Computed values

compound, space group, case, measured, theory, volume per atom [Å^3/atom]
Ti3C2, P-3m1, -, -, TM, 12
Al3AsSb2, P3m1, biaxially strained by -2.4% in the (0001) plane, -, DFT-LDA, 25
AlGa2PAs2, P3m1, biaxially strained by +0.75% in the (0001) plane, -, GGA-PBEsol, 22
ZrSiC2, P3m1, -, -, SOGGA11, 13
MoVW2, Fm-3m, -, -, TPSS, 15
pyrochlore-type scandium pyrosilicate, -, 2 GPa, Sc2Si2O7 (C2/m) at ambient pressure: volume = 11.47 Å³/atom (diffraction), r2SCAN meta-GGA, 9
ordered CuS0.5Te0.5, P-4m2, biaxially strained by +1.6% in the (100) plane, -, MACE-MPA-0 (machine-learned potential), 22
InAl7As5Bi3, R3m, -, -, r2SCAN meta-GGA, 27
triiron aluminide, Fm-3m, biaxially strained by +2% in the (001) plane, -, HSE12s, 13
C, Fd-3m, -1.2% uniaxial strain along [111], "unstrained C (Fd-3m): volume = 5.67 Å³/atom (293 K, diffraction)", DFT-LDA, 5
PtIrW2, Cmmm, -, -, OFR2, 15
Zn2Mg2S3Te, Amm2, -3.6% [010] uniaxial strain, -, GGA-PBEsol, 23